First-principles data

ZnAl2Se4 (zinc aluminum selenide) (space group I-42m) was studied in hybrid DFT (HSE06), where its volume equals 24.2 Å³ per atom. In experiments on ZnAl2Se4 (I-4), the volume is 23.58 Å³/atom (diffraction). Within DFT (PBE), NaAlSe2 (sodium aluminum selenide) (space group I4/mcm) is found to have an E_form of -1.02 eV per atom. Within DFT (r2SCAN), CsMnFeAs2 (cesium manganese iron arsenide) (space group P42/mmc) is found to have a maximum on-site magnetic moment of 3.64 μB, a μ_0M_s of 0.00 T and an energy gain of the FM state over the most stable alternative spin configuration of -409.7 meV per magnetic atom. Co3Sn2S2 (cobalt tin sulfide) (space group R-3m) was studied in DFT (PBE), where its E_form equals -0.34 eV per atom.